According to PBEsol, SnGeTe4 [I-4] has a formation energy of 0.00 eV per atom.

At the r2SCAN level, CoH₃Lu (100) [No. 63] (3.5 Å slab) shows a largest spin moment on one atom of 0.978 μB.

According to LDA, C₂Cr₃ (110) [No. 63] (10.7 Å slab) (remark: doubtful: it includes the strain energy of another functional's geometry) has a surface energy of 3.65 J/m².

At the r2SCAN level, a neutral Mo monovacancy in MoN₄TiV₂ [No. 156] (relative to the pure elements, supercell of 32 atoms) shows a formation energy of 2.57 eV.

At the RS-DDH level, a substitutional Cd impurity at the B site in BNaO₄Ti [No. 82] (sublattice concentration 1/5) (remark: doubtful: the k-mesh, or the interpolation on it, may be too coarse) shows a computed widest gap near the Fermi level of 5.857 eV and a computed gap between filled and empty levels of 0.000 eV.

At the HSE06 level, the (110) surface of HfNbMn2 [P4/mmm] (6.5 Å film) shows a density of states within about 0.2 eV of the Fermi level of 0.521 states/eV per atom, a spin polarisation near the Fermi level of -23.60 % and a largest spin moment on one atom of 3.479 μB.

At the PBEsol level, Ga₆GePd₈Sn [No. 146] shows a density of states within about 0.4 eV of the Fermi level of 0.215 states/eV per atom and an energy of mixing from Pd4Ga3Ge and Pd4Ga3Sn in the R3 structure of 0.971 meV/atom.

At the SOGGA level, the (010) surface of La6BiSe5 [C2/m] (19.5 Å film) shows a work function of 2.34 eV.

At the LDA level, the (010) surface of MgHg2S3 [Imm2] (18.4 Å film) shows a surface energy of 0.38 J/m².

According to PBEsol, In₂N₃Sc [No. 164] has a hole mass (harmonic mean over directions) of 0.406 m_e, a shear modulus (Hill average) of 110.0 GPa, a Young's modulus (Hill average) of 276.7 GPa, an elastic constant C11 of 365.9 GPa and an elastic constant C12 of 113.0 GPa.

According to PBEsol, CdK₄PbSnZn [No. 8] has a volume of 35.9 Å³ per atom.

At the TASK level, Hg₃STe₂ (010) [No. 36] (3.8 Å slab) shows an ionization energy of 5.25 eV.

According to mBEEF, AlCoTi (001) [No. 63] (4.0 Å slab) has a computed band gap of 0.00 eV.

At the r2SCAN level, a neutral Mg monovacancy (next to 1 In and 11 Mg) in InMg₈ [No. 139] (calculated in a cell of 27 atoms) shows a mean outward shift of the defect site's first shell of neighbours of -0.019 Å and a largest shift of a host atom of 0.059 Å.

Measurements on GeS0.5Se0.5 (alloy, Pnma) find a band gap of 1.38 eV (polarised absorption and photoreflectance). At the rev-vdW-DF2 level, ordered GeS₀.₅Se₀.₅ [No. 31] shows a computed widest gap near the Fermi level of 0.785 eV and a computed gap between filled and empty levels of 0.785 eV.

At the r2SCAN level, neutral antisite Ge on the Ga sublattice (5-fold site) in Ba₂CuGa₃Ge₄ [No. 115] (relative to the pure elements, supercell of 30 atoms) shows a formation energy of 0.58 eV.